Computed values

We ran DFT (LDA) on SnFBr (C2/m) and found that its theoretical band gap is 1.84 eV.
We ran DFT (LDA) on tetragonal Sr₄Cd₄SiGe₃ (I4mm) and found that its theoretical band gap is 0.00 eV.
We ran WC on cubic Ca₆ZrO₈ (Fm3̄m) and found that its theoretical band gap is 4.01 eV.
When trigonal ZrSn₂S₄Se₂ (P3m1) is calculated with HSE06+D3(BJ), the theoretical band gap is 1.18 eV.
We ran TASK on trigonal Cr₂S₃Se (P3m1) (at 6 GPa) (remark: doubtful: the gap is so narrow that the bands may be crossed or inverted) and found that its theoretical band gap is 0.04 eV.
We ran AM05 on monoclinic Sc₃AlN₄ (C2/m) (-0.75% biaxial strain in the (001) plane) and found that its theoretical band gap is 0.19 eV.
We ran HSEsol on InAlSb2 (R3m) (-0.8% uniaxial strain along [11-20]) and found that its theoretical band gap is 0.93 eV.
We ran r²SCAN-L on Al4NAs3 (Amm2) (+3% biaxial strain in the (010) plane) and found that its theoretical band gap is 0.00 eV.
When MgZn4S4Se (R3m) (+2% biaxial strain in the (0001) plane) is calculated with hybrid DFT (HSE06), the theoretical band gap is 2.76 eV.
We ran MS0 on tetragonal HfCu₆Ga (P4/mmm) (on the lattice of HfRh6Ga) and found that its theoretical band gap is 0.00 eV.
When tetragonal BaNi₂Sn₂O₇ (I4/mmm) is calculated with hybrid DFT (HSE06) (remark: not the ground state), the theoretical band gap is 2.49 eV.
When tetragonal lead dioxide (PbO₂) (I4₁/amd) is calculated with DFT (LDA), the theoretical band gap is 0.00 eV. Experiment gives PbO2 (β, P42/mnm) an optical gap of 1.7 eV.
We ran DD-r²SCANH on RbNaOsO4 (I-4) and found that its theoretical band gap is 4.99 eV.
We ran hybrid DFT (HSE06) on orthorhombic Cs₂Rb₂Br₃I (Cmmm) and found that its theoretical band gap is 4.97 eV.
We ran DD-RSH-CAM on 2H-tungsten diselenide (-3% uniaxial strain along [0001]) and found that its theoretical band gap is 1.27 eV. In the lab, unstrained WSe2 (2H, P63/mmc) shows a band gap of 1.3 eV (time-resolved ARPES).
We ran hybrid DFT (HSE06) on tetragonal TlInSeCl₆ (I4̄) (-2.4% uniaxial strain along [001], other dimensions held) and found that its theoretical band gap is 2.76 eV.
When NbCo2Cu (Fm-3m) is calculated with optB88-vdW, the theoretical band gap is 0.00 eV.
When tetragonal BaYAu₂ (P4/mmm) is calculated with hybrid DFT (HSE06), the theoretical band gap is 0.00 eV.
We ran DFT-PBEsol on orthorhombic lanthanum tantalate (-3.6% biaxial strain in the (010) plane) and found that its theoretical band gap is 3.66 eV.
When trigonal CdHgSe₂ (P3m1) (2 + 2 superlattice) is calculated with DFT (r2SCAN) (remark: doubtful: the gap is so narrow that the bands may be crossed or inverted), the theoretical band gap is 0.07 eV.
We ran evGW0@PBEsol on trigonal Pb₂SeTe (P3̄m1) and found that its theoretical band gap is 1.26 eV. Measurements on PbSe0.5Te0.5 (alloy, Fm-3m) find a band gap of 0.3 eV (300 K, optical gap).
When tetragonal Ba₂ZnCd (P4/mmm) is calculated with vdW-DF2, the theoretical band gap is 0.00 eV.
When cubic Na₂Pt (Fm3̄m) is calculated with DFT (LDA), the theoretical band gap is 0.59 eV.
We ran DFT-PBEsol on Mg2C3 (Pnnm) (-3.6% biaxial strain in the (001) plane, other dimensions held) and found that its theoretical band gap is 1.81 eV.
When orthorhombic Be₂PN₃ (Cmc2₁) is calculated with GW (G0W0 from r²SCAN), the theoretical band gap is 6.89 eV.
We ran hybrid DFT (HSE06) on monoclinic Ga₂Ge (C2/m) and found that its theoretical band gap is 0.00 eV.
We ran HISS on tetragonal ScRhPt₂ (P4/mmm) (+2% uniaxial strain along [100]) and found that its theoretical band gap is 0.00 eV.
We ran hybrid DFT (HSE06) on monoclinic Pd₃Pt₃Ag₂ (P2/m) and found that its theoretical band gap is 0.00 eV.
When rhombohedral MgHg₃ZnS₅ (R3m) is calculated with DFT (r2SCAN), the theoretical band gap is 0.50 eV.
We ran sX-LDA on tetragonal Si₇C (I4̄2m) (at 10 GPa) and found that its theoretical band gap is 0.54 eV.
When orthorhombic BaCaCdAs₂ (Cmc2₁) (on the lattice of BaCaCdSb2) is calculated with GW (G0W0 from r²SCAN), the theoretical band gap is 0.75 eV.
When RuSi (Pnma) (on the lattice of PtSi) is calculated with DFT-PBEsol, the theoretical band gap is 0.00 eV. As measured, unstrained RuSi (P213) has a band gap of 0.31 eV (activated resistivity).